Calculated properties

When Nd3GaO6 (space group Cmc21, #36) is calculated with HSE06 (remark: without spin-orbit coupling), the HSE06 Fermi surface complexity factor for electrons is 1, the effective mass m* of electrons along the axis of smallest mass from the HSE06 hybrid functional is 0.46 m_e, the me* (HSE06, heaviest direction) is 0.49 m_e, the minimum same-k energy spacing from the lowest conduction band to the next near the conduction band minimum in HSE06 is 0.80 eV, the assured electron complexity factor (HSE06) is 1 and the assured HSE06 electron DOS effective mass is 0.47 m_e.
We ran HSE06 on 2H-copper(I) aluminate (space group P63/mmc, #194) and found that its computed band gap is 3.49 eV.
We ran r²SCAN+rVV10 on La2Ir2Sn (space group P4/mbm) and found that its shear modulus is 35 GPa and its Young's modulus is 93 GPa.
We ran r²SCAN+U on the (10-11) surface plane of huntite-type lanthanum ferroborate (on: anion) and found that its anion-site hydrogen adsorption energy ΔE_ads is -1.10 eV.
When wurtzite-stannite Cu2MgSiSe4 is calculated with r²SCAN+rVV10, the cell volume per atom is 21.7 Å³ per atom. In the lab, it shows a volume of 21.98 Å³/atom (293 K, diffraction).
We ran r2SCAN on Co2AlSn (space group Fm-3m, #225) and found that its shear modulus is 83 GPa and its Young's modulus is 214 GPa.
When the (112) surface of NbW (space group Cmmm) is calculated with r2SCAN, the work function φ is 4.20 eV.
When HgSn3SbP (space group Imm2, #44) is calculated with r²SCAN+rVV10, the B0 is 50 GPa.